Calculated properties

γ-nickel by WC → volume 10.5 Å³ per atom; vs measured: volume = 10.94 Å³/atom (293 K, diffraction)
VSnS4 (I-4) by PET-OMat-S (machine-learned potential) → volume 28.4 Å³ per atom
CdZn5Se4Te2 (P31m) by r²SCAN → volume 25.6 Å³ per atom
Ga2BiSbO8 (Immm) by MACE-MPA-0 (machine-learned potential) → volume 11.8 Å³ per atom